Ba1 Ge1 Ti1 (P4/nmm), -1.6% equibiaxial strain in (001) / r2SCAN / length of lattice vector a: 4.234 Å / c-axis lattice parameter: 10.70 Å / ρ: 4.463 g/cm³ / average nearest-neighbour interatomic distance: 2.880 Å / minimum first-shell distance around Ti: 2.609 Å / maximum first-shell bond length around titanium: 2.609 Å
Ga1 Li2 Pt1 (F-43m) / PBEsol / length of lattice vector a: 6.021 Å / ρ: 8.482 g/cm³ / average nearest-neighbour interatomic distance: 2.607 Å [experiment: a = 6.069 Å (diffraction)]
La1 Nd1 O3 (P3m1), -0.8% equibiaxial strain in (0001) / LDA / length of lattice vector a: 3.774 Å / c-axis lattice parameter: 5.984 Å / ρ: 7.448 g/cm³ / average nearest-neighbour interatomic distance: 2.340 Å / minimum first-shell distance around O: 2.251 Å / maximum first-shell bond length around oxygen: 3.073 Å
B8 C6 Mn1 (Imma) / PBE / length of lattice vector a: 5.927 Å / b: 9.478 Å / c-axis lattice parameter: 7.472 Å